Computed values

When zinc-blende BeSe is calculated with PBEsol, the Poisson's ratio (Hill average) is 0.225, the longitudinal speed of sound in a polycrystal is 5.916 km/s, the transverse speed of sound in a polycrystal is 3.526 km/s and the elastic Debye temperature is 452.6 K. We ran PBEsol on AgCuCd [Imma] (+1.5% uniaxial strain parallel to [001]) and found that its volume is 16.5 Å³ per atom. We ran PBEsol on PbHgSe2 [R-3m] and found that its energy of formation is -0.31 eV per atom. We ran PBEsol on Ti2Zr2MoC5 [R3m] and found that its calculated band gap is 0.00 eV. When B1 MgTe (initially in the B1 phase) is calculated with LDA, the energy of formation is -0.87 eV per atom. Experimentally, MgTe (phase not stated) has a formation enthalpy of -50 kcal/mol (298 K). When a freestanding sheet of Al6Se5S is calculated with PBEsol, the electron affinity is 3.96 eV. We ran GFN1-xTB (tight binding) on GeSi2 [Cm] (+1% uniaxial strain parallel to [100]) and found that its calculated band gap is 0.28 eV. We ran PET-OMAD-S (machine-learned potential) on AuAgTl6 [R-3m] (remark: without LO-TO splitting) and found that its top optical phonon is 83 cm⁻¹. We ran PBE on zinc-blende CdS [F-43m] (+1.5% biaxial strain in the (111) plane) and found that its volume is 26.5 Å³ per atom. Experiment gives unstrained CdS (F-43m) a volume of 24.81 Å³/atom (diffraction). When zinc-blende BP (-1.5% uniaxial strain parallel to [111]) is calculated with GW (G₀W₀@PBE), the calculated band gap is 1.82 eV. Measurements on unstrained BP (F-43m) find a band gap of 2.1 eV. When HfZrO4 [Pc] (+1.5% uniaxial strain along [001]) is calculated with PBEsol (remark: doubtful), the hole mass (harmonic mean over directions) is 2.485 m_e. When Cs3Rb2Br2I3 [I4/mmm] (+1.6% uniaxial strain parallel to [001]) is calculated with PBEsol, the mean transverse strain is -0.148 %. When ordered Ta0.25Nb0.75N [C2] (C2 chemical order, 50% hetero-pairs) is calculated with PBEsol, the lattice constant a is 6.428 Å, the lattice constant b is 5.079 Å, the lattice constant c is 5.863 Å, the density is 10.05 g/cm³ and the mean distance to the nearest neighbour is 2.210 Å. We ran LDA on MnS [Cmc21] (-0.75% uniaxial strain parallel to [100]) (remark: doubtful) and found that its hole mass (harmonic mean over directions) is 1.176 m_e. We ran r²SCAN on ordered Sn0.5Ge0.5N [Ima2] (+1.5% isotropic strain within the (001) plane) and found that its mean electron mass is 0.26 electron masses. We ran CHGNet 0.3.0 (machine-learned potential) on ordered Sn0.25Si0.75 [R3m] (-3% uniaxial strain parallel to [0001]) and found that its lowest optical phonon at the zone centre (negative if imaginary) is 67.84 cm⁻¹. We ran HSE06@PBE on antifluorite Li2Te [Fm-3m] and found that its calculated band gap is 3.13 eV. When NbMoN2 [P3m1] (+1.5% [1-100]/[0001] shear strain) is calculated with r²SCAN, the density of states within about 0.2 eV of the Fermi level is 0.311 states/eV per atom, the energy relative to the unstrained cell is 1.734 meV/atom and the shear stress is 3.547 GPa. When ordered ZnS0.5Se0.5 [P-4m2] (at 3 gigapascals) is calculated with PBE, the static permittivity is 9.5. We ran TPSS on Ga2AlNAs2 [I-4m2] and found that its volume is 18.7 Å³ per atom. We ran PBEsol on V2Se5 [I4/mmm] (at 6 gigapascals) and found that its volume is 22.9 Å³ per atom. We ran PBEsol on In2Ga5As2Sb5 [Cm] and found that its volume is 28.4 Å³ per atom. When LiW2O6 [Fm-3m] is calculated with PET-OMAD-S (machine-learned potential), the volume is 12.5 Å³ per atom. We ran PET-MAD-S 1.6 (machine-learned potential) on Ga6InSb7 [R3m] (remark: without LO-TO splitting) and found that its top optical phonon is 222 cm⁻¹.